{"formula": "cubic cesium hexabromostannate", "xc": "HSE06", "computed minimum direct band gap [eV]": 2.71}
{"formula": "NaCl-type strontium selenide", "xc": "r²SCANh", "computed minimum direct band gap [eV]": 3.82, "experiment": "smallest direct gap = 4.47 eV (NaCl type, single crystal, 2 K, direct gap at X point)"}
{"formula": "arsenic triiodide (AsI₃)", "sg": "No. 148", "case": "geometry optimized at the r²SCAN+rVV10 level", "xc": "LC-ωPBE", "computed minimum direct band gap [eV]": 7.26}
{"formula": "tetragonal barium molybdate", "xc": "PBE0", "computed minimum direct band gap [eV]": 6.50, "experiment": "optical gap = 4.43 eV (at an unstated temperature, by optical absorption, on a single crystal)"}
{"formula": "BaI₄O₁₂Pd", "sg": "No. 1", "xc": "HSEsol", "computed minimum direct band gap [eV]": 4.04, "experiment": "band gap = 1.97 eV (UV-vis diffuse reflectance)"}
{"formula": "rock salt lead selenide", "case": "geometry optimized at the r²SCAN+rVV10 level", "xc": "QSGW with the vertex", "computed minimum direct band gap [eV]": 0.89, "experiment": "smallest direct gap = 0.29 eV (rocksalt, 300 K, direct)"}
{"formula": "CsNbB2O6", "sg": "Pmn21", "xc": "B3LYP", "computed minimum direct band gap [eV]": 5.61}
{"formula": "I₃KO₁₃V₂", "sg": "No. 46", "xc": "r²SCAN0", "computed minimum direct band gap [eV]": 3.85}